{"formula": "lanthanum nickel germanide (La2NiGe)", "sg": "Pnma", "xc": "r²SCAN", "atomic volume [Å3/atom]": 25.3}
{"formula": "C4H4B2N20", "sg": "P-1", "experimental value": "volume 12.09 Å³/atom (193 K, diffraction)", "xc": "r2SCAN+rVV10", "atomic volume [Å3/atom]": 11.5}
{"formula": "C9H14ClN3O3", "sg": "P2_1", "xc": "r2SCAN+rVV10", "atomic volume [Å3/atom]": 8.7}
{"formula": "K2Ca2USe6", "sg": "C2/m", "xc": "r2SCAN+rVV10", "atomic volume [Å3/atom]": 31.0}
{"formula": "calcium cadmium oxide (CaCdO2)", "sg": "P4/mmm", "xc": "r²SCAN", "atomic volume [Å3/atom]": 13.3}
{"formula": "ScTi4In5", "sg": "P4/mmm", "xc": "r²SCAN", "atomic volume [Å3/atom]": 19.7}
{"formula": "CuCmO2", "sg": "R-3m", "xc": "r²SCAN", "atomic volume [Å3/atom]": 16.8}
{"formula": "intermetallic Hf3Fe8In", "sg": "R3m", "xc": "r²SCAN", "atomic volume [Å3/atom]": 14.4}